Simulation summary

Formula & Space group & System & Theory & Volume [Å³ per atom] & expt. \\
\hline
cubic Ag$_{2}$NiSn & Fm-3m & at 6 GPa & DFT-LDA & 15 & - \\
orthorhombic K$_{3}$TaNb$_{2}$O$_{9}$ & Cmmm & -0.8% biaxial strain in the (001) plane & GGA-PBEsol & 13 & - \\
BaSr2Ti3O9 & P-3m1 & +1% biaxial strain in the (0001) plane & rigid-ion Morse (force field) & 13 & - \\
rhombohedral CoV$_{2}$RuO$_{6}$ & R3 & +2% biaxial strain in the (0001) plane & GGA-PBEsol & 10 & - \\
trigonal Zn$_{4}$S$_{3}$Se & P3m1 & - & GGA-PBE & 21 & - \\
RbPb2PBr2 & P-6m2 & +1% biaxial strain in the (0001) plane & PET-MAD-S 1.6 (machine-learned potential) & 33 & - \\
CuMg & Pm-3m & - & r2SCAN meta-GGA & 15 & - \\
rhombohedral Mn$_{3}$SO$_{6}$ & R3 & - & MACE-MPA-0 (machine-learned potential) & 11 & - \\
orthorhombic CoFe$_{7}$B$_{4}$ & Cmm2 & - & GGA-PBEsol & 9 & - \\
PtCuSn2 & Pnnm & -1.5% biaxial strain in the (001) plane & GGA-PBE & 20 & - \\
trigonal PtTe$_{2}$ & P-3m1 & - & r²SCAN+D3(BJ) & 25 & volume 24.43 Å³/atom (diffraction) \\
Cu2NF & P-4m2 & - & r²SCAN+rVV10 & 11 & - \\